Computed values

Crystal & Space group & Functional & Theoretical energy band gap [eV] & measured \\
\hline
RbAgCd3Te4 & Cm, #8 & hybrid DFT (HSE06) & 1.41 & - \\
K4GeSi2Te6 & C2, #5 & DD-r2SCANH with spin-orbit coupling & 2.47 & - \\
NbAg4S2 & P321 & r2SCAN+rVV10 & 0.00 & - \\
ScInO2 & R3m, #160 & hybrid DFT (HSE06) & 0.00 & - \\
α-PbF2 & Pnma, #62 & hybrid DFT (HSE06) & 5.57 & PbF2 (Fm-3m): band gap = 5.84 eV (298 K, reflectance) \\
PtAlO2 & R-3m, #166 & hybrid DFT (HSE06) & 0.00 & - \\
TlBiF4 & Immm & r2SCAN+rVV10 & 3.73 & - \\
TlCuSe & P4/nmm & hybrid DFT (HSE06) & 0.39 & TlCuSe (P4/nmm): band gap = 0.56 eV (polycrystal, doped, Arrhenius fit of Hall carrier density) \\